{"formula": "intermetallic PtHg2", "sg": "P4/mmm", "case": "(100) surface plane", "xc": "RPBE", "OH adsorption energy using the revised PBE functional of Hammer, Hansen and Nørskov [eV]": 0.90, "OOH adsorption energy using the revised PBE functional of Hammer, Hansen and Nørskov [eV]": 4.21, "E_ads(OH) − E_ads(OOH) (RPBE) [eV]": -3.31}
{"formula": "alpha-iron disilicide", "xc": "OFR2", "V/N [Å3/atom]": 12.2, "expt.": "volume 12.47 Å³/atom (diffraction)"}
{"formula": "Sr2Y2CP2", "sg": "Cmce", "xc": "DFT (r2SCAN)", "total magnetic moment per atom [μB/atom]": 0.00}
{"formula": "rubidium cerium mercury oxide RbCeHgO3", "sg": "Cm", "xc": "DFT (r2SCAN)", "ρ [g/cc]": 6.68, "signed distance to the hull of all other phases (positive above) [meV atom⁻¹]": 63, "crystal binding energy relative to isolated atoms [eV per atom]": 4.56}